Calculated properties

| compound | space group | system | method | result | experimental value |
|---|---|---|---|---|---|
| cobalt sulfoantimonide (CoSbS) | P2_13 | - | DFT-PBE | calculated widest gap near the Fermi level 0.557 eV; calculated gap between filled and empty levels 0.557 eV | CoSbS (Pbca): band gap = 0.69 eV (polycrystal, Arrhenius slope of the intrinsic resistivity above 700 K) |
| HgInGaTe4 | I-4 | - | PET-OMAD-S (machine-learned potential) | shear modulus (Hill average) 14.85 GPa; Young's modulus (Hill average) 38.08 GPa; highest zone-centre vibration of the computed cell 209.0 cm⁻¹; energy of mixing from HgIn2Te4 and HgGa2Te4 in the I-42m structure -2.223 meV/atom; Poisson's ratio (Hill average) 0.282; longitudinal speed of sound in a polycrystal 2.734 km/s | - |
| (110)-oriented rutile titania surface | P4_2/mnm | 9.7 Å thick | DFT-PBEsol | calculated band gap 1.4 eV | bulk TiO2 (rutile, P42/mnm): band gap = 3.0 eV |
| chalcopyrite zinc silicon diphosphide | I-42d | - | DFT-PBE | calculated band gap 1.4 eV | band gap = 2.14 eV (124 K, pseudodirect or indirect, weak, E perpendicular to c, possibly defect-related, absorption) |
| (101)-oriented KFe2As2 surface | I4/mmm | 3.6 Å thick | DFT-PBEsol | work function 4.4 eV | - |
| Cu3Sn | P6_3/mmc | - | DFT-r2SCAN | density of states within about 0.4 eV of the Fermi level 0.244 states/eV per atom | - |
| (010)-oriented NbW2Mo surface | Imm2 | 4.5 Å thick | DFT-PBE | mean distance to the nearest neighbour 2.644 Å; distance between the film's outermost nuclei 2.455 Å; shortest distance between two atoms 2.585 Å | - |
| Ru2Al3 | - | film with its surfaces parallel to the (001) planes, thickness t ≈ 14 Å | rSCAN | work function 3.4 eV | - |
| In2Bi | P6_3/mmc | neutral indium-site vacancy (V_In) (11-fold site), periodic cell with 36 atoms | RPBE | density of states within about 0.4 eV of the Fermi level 0.451 states/eV per atom | - |
| MoWO6 | P4/mmm | - | DFT-PBE | density 5.590 g/cm³; mean distance to the nearest neighbour 1.909 Å; mean distance from W to its 6 nearest neighbours 1.912 Å; mean distance from Mo to its 6 nearest neighbours 1.909 Å | - |
| Ga3Al2As5 | Cm | - | DFT (LDA) | volume 22 Å³/atom | - |
| (11-20)-oriented ZrMoP2 surface | P-6m2 | 4.9 Å thick | DFT-PBEsol | density of states within about 0.2 eV of the Fermi level 0.520 states/eV per atom | - |